Crystal & Symmetry & Functional & Remark & Result & experiment \\
\hline
ErInO3 (erbium indium oxide) & Ibca, orthorhombic & r²SCAN & 4f moments left out & magnetization M 0.0 Bohr magnetons per atom & - \\
TiO2-OI & - & r2SCANh & - & magnetization M 0.0 Bohr magnetons per atom & - \\
BaMn3 intermetallic & P6_3/mmc, hexagonal & r²SCAN & - & magnetization M 0.0 Bohr magnetons per atom & - \\
stishovite (SiO2) & - & HSE06 & - & computed lowest direct bandgap 7.77 eV; density 4.29 g cm⁻³; decomposition energy (negative if stable) 177 meV per atom & optical gap 8.75 eV (single crystal, 290 K, optical absorption threshold), density 4.291 g/cm³ (stishovite, 296 K, X-ray diffraction) \\